First-principles data

With DFT-PBEsol, we obtain for monoclinic Cs₂SrCd₂S₄ in C2/m (remark: without LO-TO splitting) a highest phonon wavenumber at q = 0 (without LO–TO splitting) of 288 cm⁻¹.
Calculations on trigonal Ba₃SrNb₂O₉ in P-3m1 (biaxial ε_∥ = +1.2%, (0001) plane) with DFT-r2SCAN yield a lowest Γ-point phonon frequency excluding acoustic modes (imaginary reported as negative) of -90.06 cm⁻¹, a mean electronic dielectric constant ε_∞ of 4.243, a zero-frequency electronic refractive index (directional average) of 2.060 and an optical anisotropy Δn (n_e − n_o) of -0.080.
Calculations on cubic LiNbRhGa in F-43m with MS-B86bl yield a reciprocal of the direction-averaged inverse hole effective mass of 0.276 m_0.
Calculations on cubic ordered Sr₀.₅Ca₀.₅Cu in Fm-3m with PET-MAD-S 1.6 (machine-learned potential) yield a ΔE_f of 0.06 eV per atom.
Calculations on monoclinic Hg₂Te₂Se₃S in Cm (biaxial ε_∥ = -0.75%, (001) plane) with r²SCAN+D3(BJ) yield an elastic strain energy of 1.035 meV per atom and an average in-plane normal stress (+ tensile, − compressive) of -0.838 GPa.
Calculations on rhombohedral Rb₂ZrCl₆ in R-3 (biaxial ε_∥ = +1.2%, (11-20) plane) with rVV10 yield an average volume per atom of 28.8 Å³/atom. Experiment gives unstrained Rb2ZrCl6 (Fm-3m) a volume of 29.29 Å³/atom (diffraction).
Calculations on orthorhombic LaInS₂ in Amm2 with mBEEF (remark: doubtful: the gap is so narrow that the bands may be inverted) yield an electron effective mass of 0.70 m_0.
Calculations on rhombohedral Sr₂MgN₆C₆O₆ in R-3 with DFT-HSE06 yield a calculated energy gap of 5.80 eV.
With DFT-HSE06, we obtain for hexagonal NaScCdH₆ in P-6 (remark: without LO-TO splitting) a highest phonon wavenumber at q = 0 (without LO–TO splitting) of 1394 cm⁻¹.
Calculations on K2MnF2Cl4 in I4/mmm with rMS-RPBEl yield a maximum local spin moment of 2.895 μB.
With DFT-HSE06, we obtain for orthorhombic ordered Ba₀.₇₅Ca₀.₂₅Te in Cmmm (biaxial ε_∥ = +1%, (001) plane) a calculated energy gap of 2.27 eV.
Calculations on tetragonal ScAl₂N₃ in I-4m2 with SevenNet-0 (machine-learned potential) yield an elastic constant C44 of 89.10 GPa, a Poisson's ratio (Voigt–Reuss–Hill average) of 0.334, a v_L (polycrystal) of 9.199 km/s, a transverse sound velocity v_t of the polycrystalline aggregate of 4.590 km/s and a Debye temperature from elastic wave velocities of 672.0 K.